ordered Mg0.125Zn0.875O (space group Cm) was studied in DFT-r2SCAN, where its volume equals 12 Å³ per atom.
Within PET-OMat-S (machine-learned potential), Co3Ti2Si (space group P-3m1) is found to have a volume of 12 Å³ per atom.
γ''-NbNi3 (space group I4/mmm) (ε_biax = +1.5% in the (001) plane) was studied in DFT-r2SCAN, where its volume equals 12 Å³ per atom. Measurements on unstrained NbNi3 (I4/mmm) find a volume of 12.14 Å³/atom (diffraction).
Within SG4, Au5Al3 (space group Cmmm) is found to have a volume of 16 Å³ per atom.